Calculated properties

formula	space group	functional	shear modulus [GPa]	Young's modulus [GPa]	experiment
orthorhombic Ba3B2N4	P212121, orthorhombic	DFT-r2SCAN	23	61	-
orthorhombic Pd3Ag	Cmmm, orthorhombic	DFT-r2SCAN	52	140	-
tetragonal Fe5Al2Si	I4/mmm, tetragonal	DFT-r2SCAN	67	174	-
Th6PtC4	C2/m	r2SCAN+rVV10	51	132	-
NaCl-type NaBr	-	r2SCAN+rVV10	15	36	shear modulus 11.6 GPa, Young's modulus 29 GPa
Cr2Ru	Fd-3m	DFT-PBEsol	136	354	-
tetragonal Y2CoAl8	P4/mmm, tetragonal	DFT-r2SCAN	75	178	-
monoclinic MnFeB2	P21/m, monoclinic	DFT-r2SCAN	183	436	-
orthorhombic GdGa	Cmcm, orthorhombic	DFT-r2SCAN	41	101	-
Y3Sn	P42/n	DFT-r2SCAN	30	77	-
tetragonal Cd4OF6	P42/nmc, tetragonal	DFT-r2SCAN	33	89	-
triclinic CdIn3AsTe4	P1, triclinic	DFT-r2SCAN	16	41	-
orthorhombic YAlSe3	Pnma, orthorhombic	DFT-r2SCAN	28	72	-
rhombohedral Sr4CaAl9	R-3m, rhombohedral	DFT-r2SCAN	32	79	-
tetragonal Ca3Al2O6	I4/mmm, tetragonal	r2SCAN+rVV10	81	207	Ca3Al2O6 (Pa-3): Young's modulus 145 GPa
orthorhombic Hg3Te2Se	Imm2, orthorhombic	DFT-r2SCAN	14	37	-